{"compound": "Hf6CoNi3Si6 (hafnium cobalt nickel silicide)", "space_group": "Cm", "system": "+1.5% (001) biaxial strain", "method": "PW91", "calculated band-gap energy [eV]": 0.00}
{"compound": "WMoGeSi3", "space_group": "Cm", "system": "+2% (001) biaxial strain", "method": "PET-MAD-S 1.6 (machine-learned potential)", "V/N [Å3/atom]": 14.1}
{"compound": "IrAuZn2Ge2 (iridium gold zinc germanide)", "space_group": "R3m", "method": "PET-OMat-S (machine-learned potential)", "Hill shear modulus [GPa]": 16.85, "Young's modulus E in the Hill approximation [GPa]": 47.75, "single-crystal elastic constant C11 [GPa]": 126.9, "single-crystal elastic constant C12 [GPa]": 84.76, "single-crystal elastic constant C13 [GPa]": 78.96, "single-crystal elastic constant C33 [GPa]": 120.9}
{"compound": "Mn2NiGaN", "space_group": "P4/mmm", "method": "BLYP", "calculated band-gap energy [eV]": 0.00}
{"compound": "BaMgTe2O7", "space_group": "Ama2", "system": "-3% [100] uniaxial strain", "method": "DFT-PBE", "electron effective mass [m_0]": 1.12}
{"compound": "CuCoNi2", "space_group": "F-43m", "method": "AM05", "enthalpy of formation [eV atom⁻¹]": 0.15}
{"compound": "1T-iridium ditelluride", "system": "-1.5% (11-20) biaxial strain", "method": "r²SCAN+D3(BJ)", "cell parameter a [Å]": 3.906, "c [Å]": 5.328, "density [g/cc]": 10.41, "avg. NN distance rNN [Å]": 2.646, "d_min(Te–first shell) [Å]": 2.646, "largest Te–ligand distance in the first coordination shell [Å]": 2.650, "experiment": "unstrained IrTe2 (CdI2 type, P-3m1): a = 3.93 Å; unstrained IrTe2 (P-3m1): density 10.3 g/cm³ (X-ray density)"}
{"compound": "TiPtS2Se2", "space_group": "P-3m1", "system": "using the SnPtS2Se2 cell parameters", "method": "PBE+D3(BJ)", "remark": "doubtful", "DOS within ~0.2 eV of EF [states/eV per atom]": 0.215}
{"compound": "ordered GaAs0.25P0.75", "space_group": "P-43m", "method": "DFT-PBE", "lowest Γ-point phonon frequency excluding acoustic modes (imaginary reported as negative) [1/cm]": 90.40, "birefringence (ne − no)": 0.000}
{"compound": "NbMn2Al intermetallic", "space_group": "Fm-3m", "system": "using the NbRu2Al cell parameters", "method": "DFT-PBE", "avg. NN distance rNN [Å]": 2.678, "mean distance d_avg of the 8 nearest atoms from the Mn site [Å]": 2.678}
{"compound": "tetragonal CsAuCl3 perovskite", "method": "DFT-PBEsol", "calculated smallest direct gap [eV]": 0.611}
{"compound": "Y3Hf3CoHg2 intermetallic", "space_group": "Amm2", "method": "PET-OMat-S (machine-learned potential)", "lowest Γ-point phonon frequency excluding acoustic modes (imaginary reported as negative) [1/cm]": 37.79}
{"compound": "Fe3Sb (iron antimonide)", "space_group": "Pm-3m", "method": "DFT-PBE", "remark": "doubtful", "DOS within ~0.2 eV of EF [states/eV per atom]": 0.712, "mean magnitude of the group velocity on the Fermi surface [10⁵ m/s]": 3.780}
{"compound": "3C-carborundum", "space_group": "F-43m", "method": "WC", "V/N [Å3/atom]": 10.3, "experiment": "volume 10.35 Å³/atom (diffraction)"}
{"compound": "Sn2SSe2Te", "space_group": "P3m1", "system": "at 6 GPa", "method": "r²SCAN+D3(BJ)-ATM+SOC", "DOS within ~0.2 eV of EF [states/eV per atom]": 0.469}
{"compound": "CuFeSn2O6 (copper iron tin oxide)", "space_group": "R3", "method": "DFT-HSE06", "highest spin moment of any atom [μ_B]": 4.054}
{"compound": "CdZnIn4O8", "space_group": "F-43m", "system": "+0.75% uniaxial strain along [001]", "method": "DFT-PBEsol", "V/N [Å3/atom]": 13.6}
{"compound": "α-trimagnesium diantimonide", "method": "DFT-PBEsol", "single-crystal elastic constant C33 [GPa]": 82.31, "single-crystal elastic constant C44 [GPa]": 17.78, "VRH Poisson's ratio": 0.311, "polycrystalline longitudinal sound velocity [km s⁻¹]": 4.196, "speed of sound (shear waves, polycrystal) [km s⁻¹]": 2.196, "Debye temperature (elastic) [K]": 248.1, "experiment": "longitudinal speed of sound 3.794 km/s (polycrystal, resonant ultrasound spectroscopy), transverse speed of sound 1.98 km/s, Debye temperature 241 K (single crystal, calorimetric, T^3 term of low-temperature heat capacity)"}
{"compound": "CsKF2", "space_group": "R-3m", "method": "PW91", "calculated smallest direct gap [eV]": 5.715}
{"compound": "PbGe4S5", "space_group": "I4/mmm", "system": "using the PbSn4S5 cell parameters", "method": "DFT-PBEsol", "remark": "doubtful: the gap is so narrow that the bands may be inverted", "harmonic mean of the directional hole effective masses [m_0]": 0.138}
{"compound": "Rb3CrCl6 (rubidium chromium chloride)", "space_group": "I4/mmm", "method": "LDA+U", "net magnetic moment μ [μB/atom]": 0.30}
{"compound": "ordered In0.5Ga0.5Se", "space_group": "R3m", "system": "+3% (0001) biaxial strain", "method": "PET-OMat-S+D3(BJ) (machine-learned potential)", "remark": "without LO-TO splitting", "highest optical phonon frequency at Γ [1/cm]": 248}
{"compound": "hexagonal cadmium monosulfide", "method": "GW (G0W0@PBE)", "calculated band-gap energy [eV]": 2.05, "experiment": "band gap 2.42 eV (wurtzite, at Γ)"}
{"compound": "O3-sodium cobalt oxide", "method": "GW (G0W0@PBEsol)", "calculated smallest direct gap [eV]": 1.643}
{"compound": "tetragonal caesium superoxide", "space_group": "I4/mmm", "method": "AM05", "V/N [Å3/atom]": 23.5, "experiment": "volume 24.55 Å³/atom (diffraction)"}
{"compound": "YHo3N4 (yttrium holmium nitride)", "space_group": "Pm-3m", "method": "DFT-PBEsol", "net magnetic moment μ [μB/atom]": 1.50}
{"compound": "InAlO3 (indium aluminum oxide)", "space_group": "P63/mmc", "system": "under biaxial strain of +2% in the (10-10) plane, other dimensions fixed", "method": "DFT (LDA)", "electron effective mass [m_0]": 0.26}
{"compound": "ordered Si0.1Ge0.9", "space_group": "R3m", "method": "DFT (LDA)", "density [g/cc]": 5.159, "avg. NN distance rNN [Å]": 2.417, "cell parameter a [Å]": 3.960, "c [Å]": 48.48, "mean distance d_avg of the 4 nearest atoms from the Si site [Å]": 2.404}
{"compound": "PtAuSn2", "space_group": "P-3m1", "method": "DFT-PBEsol", "enthalpy of formation [eV atom⁻¹]": -0.31}
{"compound": "cubic strontium zirconium trioxide", "system": "p = 5 GPa, initial space group Pmmm", "method": "SCAN", "remark": "doubtful: it includes the strain energy of another functional's geometry", "enthalpy with the Pm-3m phase taken as zero [meV atom⁻¹]": 0.01}
{"compound": "HfSn3S8 (hafnium tin sulfide)", "space_group": "P2/m", "system": "under biaxial strain of +1% in the (001) plane, other dimensions fixed", "method": "PET-OMAD-S+D3(BJ) (machine-learned potential)", "E(ε) − E(0) [meV atom⁻¹]": 2.141, "half-trace of the in-plane stress tensor (compression negative) [GPa]": 1.603}
{"compound": "tetradymite-type Sb2SeTe2", "system": "-1.5% [11-20] uniaxial strain", "method": "PET-MAD-S 1.6+D3(BJ) (machine-learned potential)", "lowest Γ-point phonon frequency excluding acoustic modes (imaginary reported as negative) [1/cm]": 43.96}